crystal & symmetry & case & method & remark & result & experiment \\
\hline
Fe6CoSi & P4/mmm & biaxial ε_∥ = +1.5%, (110) plane & PBEsol & - & DOS within ~0.2 eV of E_F 0.754 states/eV per atom; spin polarization near E_F -14.51 %; largest local spin magnetic moment μ_spin 2.379 μB; average in-plane stress (σ_xx + σ_yy)/2 (tensile > 0) 3.144 GPa & - \\
Ir2HgGa & Pm-3m & - & PBEsol & - & atomic volume 15.3 Å³/atom & - \\
Ti2Fe2Rh2SiAl & P-4m2 & - & PET-OMat-S (machine-learned potential) & - & elastic stiffness c44 106.1 GPa; Voigt-Reuss-Hill Poisson ratio ν_VRH 0.309; longitudinal wave velocity of the polycrystalline aggregate 6.654 km/s; transverse sound velocity v_t of the polycrystalline aggregate 3.500 km/s; Debye temperature derived from elastic moduli 495.2 K & - \\
AuCuIn2O2Se2 & P-4m2 & with the lattice vectors of AuCuBi2O2Se2 & r2SCAN & - & DOS within ~0.2 eV of E_F 0.270 states/eV per atom & - \\
C26H12Br4FeO2S12 & C2/c & -1% biaxial strain in the (001) plane & r2SCAN & - & DOS within ~0.4 eV of E_F 0.096 states/eV per atom; spin polarization near E_F -28.81 %; largest local spin magnetic moment μ_spin 3.841 μB & - \\
In7GaP2As6 & Pmm2 & - & PBEsol & - & computed band gap 0.00 eV & - \\
La2In2Ge2O & I4/mmm & with the lattice vectors of La2Y2Ge2O & PBEsol & - & bulk modulus K 58 GPa & - \\
MnPb4 & Fmmm & -1% biaxial strain in the (001) plane & CHGNet 0.3.0 (machine-learned potential) & not the ground state & E_strain 0.793 meV atom⁻¹; average in-plane stress (σ_xx + σ_yy)/2 (tensile > 0) -0.410 GPa & - \\
Pt6Mn5Ru & C2/m & - & r2SCAN & not the ground state; doubtful & magnetic moment per atom 1.73 Bohr magnetons per atom & - \\
Nb5S2 & I4/mmm & - & r2SCAN+rVV10 & doubtful: it includes the strain energy of another functional's geometry & formation energy from the elements -0.67 eV atom⁻¹ & - \\
V6WFe & Amm2 & +0.5% biaxial strain in the (001) plane & SevenNet-l3i5 (machine-learned potential) & - & E_strain 0.443 meV atom⁻¹; average in-plane stress (σ_xx + σ_yy)/2 (tensile > 0) 1.091 GPa & - \\
cubic perovskite cesium cadmium chloride & - & - & PBEsol & - & softest optical mode frequency at q = 0 (negative if unstable) 48.86 cm-1 & - \\
Ca4Ni4Si3Ge & R3 & +4.5% biaxial strain in the (0001) plane & SevenNet-0 (machine-learned potential) & - & atomic volume 20.3 Å³/atom & - \\
Ru3Ni & Pmm2 & -0.75% biaxial strain in the (001) plane & r2SCAN & - & maximum first-shell Ni–neighbour separation r_max 2.674 angstrom; lattice strain Δd/d_0 of the (001) planes 0.617 % & - \\
HgGa4As4S & R3m & biaxial ε_∥ = +2.4%, (10-10) plane & HSE06 & - & computed band gap 0.72 eV & - \\
C8H12O4 & P-1 & at 6 GPa & HSE06+D3(BJ) & - & computed lowest direct band-gap energy E_dir 4.906 eV; harmonic average of the effective mass of holes over crystal directions 1.848 m0 & - \\
3R beta-CuCNS & - & uniaxial strain ε = +0.8% along [11-20] & r2SCAN & - & atomic volume 17.0 Å³/atom & unstrained CuCNS (Pbca): volume = 16.53 Å³/atom (diffraction) \\
PdAu2Zn2 & R-3m & - & RPA@r2SCAN & - & formation energy from the elements -0.36 eV atom⁻¹ & - \\
LaPd4Al3 & C2/m & -2% biaxial strain in the (0001) plane & r2SCAN & - & lattice parameter along the a axis 7.278 angstrom; length of lattice vector b 4.202 angstrom; unit-cell parameter c 9.397 angstrom; ρ_calc 7.719 g/cm³; average nearest-neighbor distance 2.608 angstrom; shortest bond length from La to its first coordination sphere 3.142 angstrom & - \\
Sc4AsTe4 & C2/m & - & HSEsol & - & computed band gap 0.00 eV & - \\
Ba2Sr2Se3Te & I4/mmm & at 2 GPa & HSE06 & - & computed lowest direct band-gap energy E_dir 2.541 eV; harmonic average of the effective mass of holes over crystal directions 0.410 m0 & - \\
Pb2P3O10 & Cm & - & vdW-DF-C09 & - & DOS within ~0.4 eV of E_F 0.354 states/eV per atom & - \\
C10H14MgN4O8 & P-1 & - & rVV10 & - & atomic volume 9.3 Å³/atom & volume = 9.69 Å³/atom (293 K, diffraction) \\
Ag3TlZrS4 & P-43m & - & r2SCAN & doubtful & effective mass of electrons 0.66 m0 & - \\